Task: estimate the PBEsol result for NaCuS in P4/nmm, No. 129 (+2% biaxial strain in the (001) plane).
Answer: atomic volume 16.8 Å³ per atom

Task: estimate the rigid-ion Morse (force field) result for rutile SnO2 in P42/mnm (+0.75% uniaxial strain along [100]) (remark: without LO-TO splitting).
Answer: top zone-centre optical mode 853 1/cm
When unstrained SnO2 (rutile (cassiterite), P42/mnm) is measured, the highest zone-centre phonon is 773 cm⁻¹ (Raman).

Q: What does HSE06 give for NbVO4 in P2/m (remark: not the ground state)?
A: The highest spin magnetic moment among all atomic sites is 1.508 Bohr magnetons.

Q: What does SevenNet-l3i5 (machine-learned potential) give for Zr2Ni2GeSi3 in Pm, No. 6 (remark: doubtful: it relaxed to a cell whose proportions differ from the given one's by over 8%)?
A: The lowest Γ-point phonon frequency excluding acoustic modes (imaginary reported as negative) is 93.71 1/cm.

Q: What does PBEsol give for V in Im-3m, No. 229 (at 6 GPa)?
A: The a-axis lattice constant is 2.931 Å, the ρ is 6.721 g cm⁻³, the ⟨dNN⟩ is 2.538 Å, the shortest bond length from V to its first coordination sphere is 2.538 Å, the distance from V to its farthest first-shell neighbor is 2.538 Å and the relative volume change is -2.821 %.
In the lab, V (Im-3m) at ambient pressure shows a = 3.024 Å (298 K, X-ray diffraction). In the lab, V (bcc, Im-3m) at ambient pressure shows a density of 6.1 g/cm³.

Q: What does PET-OMat-S (machine-learned potential) give for AgInBi in Imm2, No. 44 (-1% uniaxial strain along [010])?
A: The atomic volume is 25.6 Å³ per atom.

Q: What does SevenNet-0 (machine-learned potential) give for zinc-blende InP in F-43m (-4.5% biaxial strain in the (001) plane, other dimensions held) (remark: without LO-TO splitting)?
A: The top zone-centre optical mode is 297 1/cm.
Measurements on unstrained InP (zinc blende, F-43m) find a highest zone-centre phonon of 302 cm⁻¹ (confocal micro-Raman).

Q: What does PBE give for monoclinic LiYO2 (+1.2% biaxial strain in the (001) plane)?
A: The a-axis lattice constant is 6.323 Å, the cell parameter along the b axis is 6.205 Å, the lattice parameter c is 6.325 Å, the ρ is 3.975 g cm⁻³, the ⟨dNN⟩ is 2.007 Å and the shortest bond length from Li to its first coordination sphere is 1.911 Å.
In the lab, LiYO2 (P21/c) shows a = 6.116, b = 6.189, c = 6.197 Å (structure determination, on the paper's own axes). In the lab, unstrained LiYO2 (phase not stated) shows a density of 4.12 g/cm³.

Q: What does PBEsol give for PdNiSn2 in Pmc21 (-1.5% uniaxial strain along [010])?
A: The distance from Sn to its farthest first-shell neighbor is 2.872 Å and the mean transverse normal strain is 0.539 %.

Task: estimate the CHGNet 0.3.0 (machine-learned potential) result for TiCoSi in Pnma, No. 62.
Answer: atomic volume 13.1 Å³ per atom

Task: estimate the PBEsol result for CoAgAl in P3m1, No. 156.
Answer: a-axis lattice constant 2.766 Å, lattice parameter c 6.288 Å, ρ 7.723 g cm⁻³ and ⟨dNN⟩ 2.513 Å

Task: estimate the PET-OMAD-S (machine-learned potential) result for PbCdSe2 in Cm, No. 8.
Answer: Hill-averaged shear modulus GH 23.03 GPa, Hill Young's modulus EH 60.87 GPa, Poisson's ratio (Voigt–Reuss–Hill average) 0.322, polycrystalline longitudinal sound velocity 3.337 km/s, shear sound speed (polycrystalline) 1.711 km/s and θD from elastic constants 194.6 K